HISS gives the (100) surface of Ta$_{6}$Nb$_{5}$ (C2/m) (11.7-Å-thick slab) a work function of 3.44 eV.
r2SCAN gives a neutral Zn vacancy (site 1 of 4) in Hg3Zn5Te8 (Cm) (32-atom cell) an average outward displacement of the defect's nearest neighbors of -0.113 Å and a largest atomic shift in the host crystal of 0.221 Å.
PBEsol predicts that a neutral oxygen interstitial in W$_{2}$TiMoTe$_{8}$ (P$\bar{6}$m2) (36-atom host supercell) has a near-Fermi-level density of states (DOS, window half-width ≈ 0.4 eV) of 0.306 states/eV per atom.
LDA gives a neutral hydrogen interstitial in Ti$_{2}$Al (I4/mmm) (27-atom host supercell) a near-Fermi-level density of states (DOS, window half-width ≈ 0.4 eV) of 0.910 states/eV per atom.
HSE06 gives the (101) surface of AgBiOSe (P4/nmm) (3.7-Å-thick slab) a calculated band gap of 1.76 eV. When bulk AgBiOSe (P4/nmm) is measured, the band gap is 0.96 eV (powder, optical characterization).
PBEsol gives Co$_{5}$Ni (P$\bar{6}$2m) a volume per atom of 10.4 Å^3/atom.
PBEsol gives the (110) surface of KO (Cmce) (7.2-Å-thick slab) a valence band maximum below the vacuum level of 2.36 eV.
r2SCAN gives the (100) surface of ZnIn$_{2}$GeN$_{4}$ (I$\bar{4}$2m) (11.9-Å-thick slab) a work function of 5.79 eV.